At the the RPA on formation and cohesion (on r2SCAN's orbitals) level, stannite GaZn2CuS4 shows a cohesive energy by the RPA of 3.27 eV per atom and a formation energy by the RPA of -0.88 eV per atom.
According to r2SCAN, Ru2Mg3 (110) (No. 213) has a surface energy of 1.40 J/m².
At the r2SCAN+rVV10 level, diamond cubic Si (Fd-3m) shows a density of 2.32 g/cm³, an energy above competing phases of 0 meV/atom and a cohesive energy of 4.82 eV/atom. Experiment gives it a density of 2.3296 g/cm³ (diamond, 298 K, X-ray density) and a cohesive energy of 109 kcal/mol, or 4.73 eV per atom (298 K).
According to linear response in r2SCAN, TiAsTe (No. 71) has an electron-phonon coupling λ in r2SCAN of 0.11.
According to DD-RSH-CAM with spin-orbit coupling, CdBeSi2As4 (No. 82) has a computed excess of the least direct gap over the band gap by DD-RSH-CAM of 0.04 eV.
At the derived from the RPA on formation and cohesion (on r2SCAN's orbitals) level, Ga2GeO5 (Cmcm) shows a formation energy per O atom by the RPA of -3.18 eV.
At the r2SCAN level, Zn2ZrO4 (P4322) shows a shear modulus of 57 GPa and a Young's modulus of 152 GPa.
At the r2SCAN level, Ga3Co (No. 136) shows a shear modulus of 71 GPa and a Young's modulus of 176 GPa.
According to r2SCAN, ZnCaF4 (No. 36) has a formation energy of -3.35 eV per atom.
According to the RPA on the volume (on PBEsol's orbitals), NaInW2O8 (sodium indium tungstate) (No. 13) has a volume by the RPA of 12.29 Å³ per atom. Measurements on it find a volume of 12.27 Å³/atom (diffraction).
At the HSE06 level, Rb2SiS3 (C2/m) shows a computed least direct gap of 3.99 eV.
According to r2SCAN+rVV10, Ca2PbO4 (Pbam) has a density of 6.10 g/cm³, an energy above competing phases of -46 meV/atom and a cohesive energy of 5.11 eV/atom.
According to r2SCAN, Ba2PaBi3 (Fddd) has a swelling on filling with N of 0.0 %, a mean binding energy of N in the voids of 1.31 eV and an energy above rivals once filled with N of 276 meV per atom.
According to HSE06, thiospinel magnesium thiochromite has a magnetic moment of 0.86 μB per atom.
At the HSE06 level, CaSb4Te7 (No. 164) shows a computed band gap of 0.61 eV.
According to r2SCAN, CuNi9Fe2 (No. 123) has a density of 9.02 g/cm³, an energy above competing phases of 14 meV/atom, a cohesive energy of 4.67 eV/atom and a states at Fermi level of 0.65 per eV per atom.
According to r2SCAN, MoZn7 (Fm-3m) has a formation energy of -0.01 eV per atom.
At the HSE06 level, SrTi3O7 (P21/m) shows a Young's modulus in HSE06 of 175 GPa, a shear modulus of 67.7 GPa, a bulk modulus in HSE06 of 143 GPa and a polycrystalline Poisson's ratio of 0.295.
At the HSE06 level, GaFeBi2O6 (No. 146) shows a computed least direct gap of 3.49 eV.
At the r2SCAN level, the (001) surface of Cu3Al (Pmmn) shows a surface energy of 1.45 J/m².
According to r2SCAN, Li6AgCd2 (R-3m) has a formation energy of -0.18 eV per atom.
According to r2SCAN, Ga2AgNaO4 (No. 4) (treated as non-magnetic) has a volume of 13.4 Å³ per atom.
According to r2SCAN, Li5Ni2Fe5O12 (C2) has a volume of 8.9 Å³ per atom.
At the vdW-DF3-opt2 level, PdSeS (No. 19) shows a volume of 20.2 Å³ per atom.
At the HSE06 with independent particles, at long wavelengths level, AlGa2Te3 (No. 12) (wavelength: 405) shows a long-wave refractive index by independent particles on HSE06's bands of 2.81 and a long-wave birefringence by independent particles on HSE06's bands of 0.113.
At the r2SCAN level, NiZr2As (100) (No. 11) (treated as non-magnetic) shows a work function of 4.07 eV.
At the r2SCAN level, Fe5Cu2Li5O12 (No. 5) shows a largest atomic moment of 3.86 μB, a magnetisation of 0.16 T and a lead of parallel spins over the best other order of -84 meV per magnetic atom.
At the r2SCAN level, CuHfSiAs (113) (No. 129) shows a surface energy of 1.50 J/m².
According to r2SCAN, BaS2 (barium disulfide) (No. 15) has a density of 3.74 g/cm³, an energy above competing phases of -8 meV/atom and a cohesive energy of 4.32 eV/atom. Measurements on it find a density of 3.84 g/cm³ (YbS2 type, single crystal, X-ray density, X-ray diffraction).
At the r2SCAN+rVV10 level, Cs3AsS4 (cesium tetrathioarsenate) (No. 217) shows a magnetic moment of 0.00 μB per atom.
At the r2SCAN level, Mn2Fe3Ga3 (C2/m) shows a largest atomic moment of 3.33 μB, a magnetisation of 0.30 T, a size of the spin polarisation at Fermi level of 20 % and a lead of parallel spins over the best other order of -14 meV per magnetic atom.
According to r2SCAN, AlCdSbTe (10-14) (No. 160) has a surface energy of 0.58 J/m².